compound  space group  system  functional  remark  result  lab value
GeSSe  -  two-dimensional structure, on the lattice of SnSSe  PBE  doubtful  CBM depth below vacuum 6.51 eV  -
orthorhombic chromic anhydride  Ama2  -  PBE+D3(BJ)  -  volume 14.6 Å3/atom  volume = 14.71 Å³/atom (diffraction)
tetragonal KLaTi₂O₆  P4/mmm  +2.4% shear strain between [100] and [001]  PBEsol  doubtful  hole effective mass (harmonic mean over directions) 1.184 mₑ  -
zinc blende SnGe  -  at 4 GPa  GFN1-xTB (tight binding)  -  volume 26.8 Å3/atom  -
tetragonal Be₁₂Mn  I4/mmm  -  r²SCAN+rVV10  doubtful: it includes the strain energy of another functional's geometry  ΔH_f -0.05 eV per atom  -
CdMnSSe  Cm  +2.4% shear strain between [010] and [001]  PBEsol  -  total magnetic moment per atom 0.00 μB per atom  -
tetragonal gold  I4/mmm  -  PBE  doubtful  Poisson's ratio (Voigt–Reuss–Hill average) 0.437; speed of sound (longitudinal, polycrystalline) 3.006 km s⁻¹  Au (Fm-3m): longitudinal speed of sound = 3240 m/s (293 K, hard-drawn); Au (phase not stated): Poisson's ratio = 0.42 (form not known)
hexagonal TaNbP₂  P6̄m2  at 16 GPa  PET-OMAD-S (machine-learned potential)  -  volume 14.4 Å3/atom  -